The (100) facet of Ag3 Br1 Cl2 (space group Immm) (6.0 Å film) was studied in DFT (PBE), where its E_vac − E_VBM equals 5.50 eV.

Within DFT (PBE), As2 Pd2 Sr1 (space group I4/mmm) is found to have a cell volume per atom of 20.5 Å3/atom.

Hf1 N3 Nb1 Zr1 (space group Fmm2) was studied in revPBE, where its cell volume per atom equals 11.7 Å3/atom.

Within optB88-vdW, the (001) facet of Ag1 Au2 Sn1 (space group Cmcm) (4.9 Å film) is found to have a WF of 4.79 eV.

Within PBE0@PBE, a sheet of As1 S1 Sb1 Te2 (space group R3m) (3 layers) is found to have an electron affinity (EA) of 3.83 eV.

Within WC, Al3 Cd2 Ga1 S8 (space group C2) is found to have a m_e* of 0.25 m0.

Within HSE06@PBE, the (11-20) surface of PbCdSSe (space group R3m) (4.0 Å film) is found to have a calculated smallest direct gap of 2.908 eV.

Within HSE06 hybrid DFT, a sheet of 2H-WS₂ (3 layers) is found to have an electron affinity (EA) of 3.81 eV. Measurements on WS2 (R3m) find an electron affinity of 3.62 eV (film, 1 layer, inverse photoemission with UPS).

A neutral Ge vacancy (4-fold site) in Ge2SiN4 (space group Imma) (28-atom cell, from the pure elements) was studied in PET-OMat-S (machine-learned potential), where its defect formation enthalpy ΔH_f equals 7.00 eV.

Within PBE+D3(BJ), Sn substituting for In in Ga3 In1 Se4 (space group P3m1) (1 in 4) is found to have an a-axis lattice constant of 3.842 Å, a c-axis lattice parameter of 16.11 Å, an average bond length at the dopant site (4 nearest neighbors) of 2.659 Å and a relative variation of the volume per atom of -0.102 %.

Mo1 Nb1 S4 (space group C2/m) was studied in PBE+D3(BJ), where its mean interlayer distance equals 5.934 Å.

Ag4 O3 S5 Si2 Zn2 (space group P1) was studied in r2SCAN meta-GGA, where its mean nearest-neighbor distance d_NN(S) equals 2.142 Å.

Within DFT (PBEsol), the (11-20) surface of HfMoN2 (space group P-6m2) (7.3 Å film) is found to have an E_surf of 2.42 J m⁻².

The (11-20) surface of MgZnO2 (space group P3m1) (8.2 Å film) was studied in DFT (PBEsol), where its calculated band gap E_g equals 2.11 eV. In the lab, Mg0.5Zn0.5O (alloy) shows a band gap of 4.5 eV (film).

Within DFT (PBE), Sb substituting for Hf in hafnon (HfSiO₄) (1 in 6) is found to have a calculated largest eigenvalue gap in the neighborhood of the Fermi level of 2.677 eV and a calculated HOMO-LUMO energy gap ΔE_HL of 0.000 eV. Experimentally, undoped HfSiO4 (amorphous) has a band gap of 6.0 eV.

Within DFT (PBEsol), In substituting for Zn in ZnTe (space group F-43m) (1 in 16) (remark: doubtful: it includes the strain energy of another functional's geometry) is found to have a ΔE_sub of 1.30 eV.